Sc2S3 (space group R-3), Zr replacing Sc (site 1 of 3), substitution level 1/12 / v2-sregTM / calculated widest gap near the Fermi level: 1.141 eV / calculated gap between filled and empty levels: 0.000 eV; vs experimental value: undoped Sc2S3 (Fddd): band gap = 2.8 eV
CdFe2O4 (space group I41/amd) / hybrid DFT (HSE06) / calculated widest gap near the Fermi level: 3.020 eV / calculated gap between filled and empty levels: 3.020 eV / largest spin moment on one atom: 4.184 μB; vs experimental value: CdFe2O4 (Fd-3m): band gap = 2.3 eV
MgZrTiO5 (space group Cm) / DD-r²SCANH / calculated widest gap near the Fermi level: 5.542 eV / calculated gap between filled and empty levels: 5.542 eV
Sn3GeS4Se4, neutral Se monovacancy (site 1 of 4) in a sheet, 36-atom supercell / DFT (PBEsol) / calculated widest gap near the Fermi level: 0.371 eV / calculated gap between filled and empty levels: 0.371 eV
4H-ZnS / DFT (LDA) / calculated widest gap near the Fermi level: 2.240 eV / calculated gap between filled and empty levels: 2.240 eV; vs experimental value: band gap = 3.85 eV (4H)
Si2GeSn (space group I212121), neutral Sn-on-Si antisite (next to 2 Ge and 2 Si), 32-atom cell / hybrid DFT (HSE06) / calculated widest gap near the Fermi level: 0.790 eV / calculated gap between filled and empty levels: 0.790 eV
MoBr4 (space group C2/m) / hybrid DFT (HSE06) / calculated widest gap near the Fermi level: 1.024 eV / calculated gap between filled and empty levels: 1.024 eV / largest spin moment on one atom: 0.898 μB
MnBiVO5 (space group P1), Ag substituting for Mn, 1 in 4 / hybrid DFT (HSE06) / calculated widest gap near the Fermi level: 2.532 eV / calculated gap between filled and empty levels: 2.532 eV / net spin moment of the cell: 4 μB / largest spin moment on one atom: 4.376 μB; vs experimental value: undoped MnBiVO5 (P-1): band gap = 1.8 eV (powder, diffuse reflectance)
Cd4SSe2Te (space group Pma2), Bi replacing Cd (next to 1 S, 1 Se and 2 Te), substitution level 1/16 / DFT (r2SCAN) / calculated widest gap near the Fermi level: 1.213 eV / calculated gap between filled and empty levels: 0.000 eV
GaAl3P3As (space group Amm2), neutral Ga-on-As antisite, 32-atom cell / hybrid DFT (HSE06) (remark: doubtful: the moment doesn't fit the electron count, so bands are partly filled on this k-mesh) / calculated widest gap near the Fermi level: 0.533 eV / calculated gap between filled and empty levels: 0.000 eV / net spin moment of the cell: 1 μB / largest spin moment on one atom: 0.194 μB
Ti5Pt5Ge2Si3 (space group Imm2) / WC / calculated widest gap near the Fermi level: 0.896 eV / calculated gap between filled and empty levels: 0.896 eV
Tl2ZnI4 (space group P21), neutral Zn monovacancy, 28-atom supercell / hybrid DFT (HSE06) / calculated widest gap near the Fermi level: 2.174 eV / calculated gap between filled and empty levels: 1.395 eV
KSrNb2O6F (space group Immm), Ti replacing Nb, substitution level 1/8 / DFT (r2SCAN) / calculated widest gap near the Fermi level: 2.239 eV / calculated gap between filled and empty levels: 0.000 eV
Sn2Ge3SiN8 (space group Imm2), neutral Si on the Ge site (4-fold site), 28-atom supercell / WC / calculated widest gap near the Fermi level: 0.887 eV / calculated gap between filled and empty levels: 0.887 eV
Mg3Sn2ZnO6 (space group Pm), neutral O monovacancy (next to 4 Mg), 24-atom supercell / GW (G0W0 from PBE) / calculated widest gap near the Fermi level: 1.714 eV / calculated gap between filled and empty levels: 1.714 eV
BaSrAg2Sb2 (space group P-3m1), Sn replacing Sb, substitution level 1/8 / hybrid DFT (HSE06) / calculated widest gap near the Fermi level: 0.262 eV / calculated gap between filled and empty levels: 0.000 eV
MgPb2SnS4 (space group P-1), Zn replacing Mg, substitution level 1/4 / r²SCAN+SOC (remark: doubtful: the cells may differ in a second way, such as a distortion that only some of them made, so their differences needn't come from the stated change) / calculated widest gap near the Fermi level: 1.224 eV / calculated gap between filled and empty levels: 1.224 eV
Mg2CdZnO4 (space group P4/mmm), neutral O vacancy (next to 1 Cd, 3 Mg and 2 Zn), 32-atom cell / B1WC / calculated widest gap near the Fermi level: 2.237 eV / calculated gap between filled and empty levels: 2.237 eV
Na2TlInS4 (space group P2/m) / DFT (LDA) / calculated widest gap near the Fermi level: 0.612 eV / calculated gap between filled and empty levels: 0.612 eV
2H-SnS2 (space group P-3m1), As substituting for Sn, 1 in 9 / hybrid DFT (HSE06) / calculated widest gap near the Fermi level: 1.180 eV / calculated gap between filled and empty levels: 0.000 eV; vs experimental value: undoped SnS2 (P-3m1): band gap = 2.2 eV (298 K, direct)
c-Zr3N4 (space group I-43d), Pb replacing Zr, substitution level 1/12 / evGW0@r²SCAN / calculated widest gap near the Fermi level: 0.594 eV / calculated gap between filled and empty levels: 0.594 eV; vs experimental value: undoped Zr3N4 (cubic Th3P4 type, I-43d): band gap = 1.6 eV (direct; spectroscopy combined with theory, soft X-ray spectroscopy)
In3GaSe2S2 (space group P3m1) / HSE06+D3(BJ) / calculated widest gap near the Fermi level: 1.400 eV / calculated gap between filled and empty levels: 1.400 eV
TlCdF2Cl (space group P4mm), Br replacing Cl, 25% Br substitution / evGW0@r²SCAN / calculated widest gap near the Fermi level: 4.711 eV / calculated gap between filled and empty levels: 4.711 eV
CaCr2Se4 (space group P2/m) / DFT (r2SCAN) / calculated widest gap near the Fermi level: 0.659 eV / calculated gap between filled and empty levels: 0.659 eV